First-principles data

According to SevenNet-l3i5 (machine-learned potential), Hf$_2$VAl (P4/mmm, no. 123) has a heat of formation of -0.24 eV atom⁻¹. At the GGA-PBEsol level, MnRhPd$_6$ (Fmmm, no. 69) shows a mass density of 11.57 g/cm^3, a nearest-neighbor distance averaged over all atoms of 2.697 Å, a unit cell dimension a of 5.436 Å, a lattice parameter b of 7.676 Å, a c of 10.96 Å and a ⟨d$_{NN}$⟩ (Pd site, 12-fold coordination) of 2.727 Å. According to GW (G0W0@HSE06), CTe$_2$ (Pbcn, no. 60) has a calculated smallest valence-to-conduction band gap at the same k-point of 2.491 eV. At the GGA-PBEsol level, AuAg$_2$Sn$_4$ (C2/m, no. 12) shows a volume per atom of 22.8 Å^3/atom. At the PET-OMat-S (machine-learned potential) level, BaCo$_2$Ga$_2$ (I4/mmm, no. 139) shows a K$_0$ of 45 GPa. At the r²SCAN level, Co7Al (Fm-3m) (+1.6% biaxial strain in the (001) plane) shows a mass density of 8.171 g/cm^3, a nearest-neighbor distance averaged over all atoms of 2.492 Å, a shortest Co–neighbor distance in the first coordination shell of 2.492 Å, a maximum distance from Co to its first-shell neighbors of 2.544 Å and a lattice strain Δd/d$_0$ of the (001) planes of -2.605 %. According to r²SCAN, Ba3ScSn2O9 (P-3m1) has a volume per atom of 14.4 Å^3/atom. According to HSE, ZrFe4Al8 (I4/mmm) (at 5 GPa) has a magnetic moment of 0.64 μB/atom. According to HSE06+D3(BJ), C$_{28}$H$_{14}$Br$_2$N$_4$ (P$\bar{1}$, no. 2) has a calculated band-gap energy of 0.27 eV. At the HSE level, MgPt$_4$PdSb (P4/mmm, no. 123) ((001) in-plane biaxial strain of +1.5%, no out-of-plane cell relaxation) shows a calculated band-gap energy of 0.00 eV. At the HSE level, CsRbK$_2$Sr$_4$Bi$_4$ (I4mm, no. 107) ((001) in-plane biaxial strain of +1.6%, no out-of-plane cell relaxation) shows an electron effective mass m* of 0.17 m0. At the vdW-DF-C09 level, TaPtSe$_2$Te$_2$ (P$\bar{3}$m1, no. 164) shows a K$_0$ of 52 GPa. According to PET-OMat-S (machine-learned potential), NbSiC$_2$ (R3m, no. 160) has a volume per atom of 12.5 Å^3/atom. At the GGA-PBEsol level, Nb8CuNi3Ag12 (R-3m) shows a magnetic moment of 0.26 μB/atom. At the r2SCANh level, Au$_2$MgSiS$_3$Se (Cm, no. 8) shows a calculated smallest valence-to-conduction band gap at the same k-point of 2.408 eV and a median photon energy of the optical transitions of 6.060 eV. As measured, Au (Fm-3m) has a volume of 16.96 Å³/atom (diffraction). According to AM05, Au (Fm-3m) has a volume per atom of 16.9 Å^3/atom.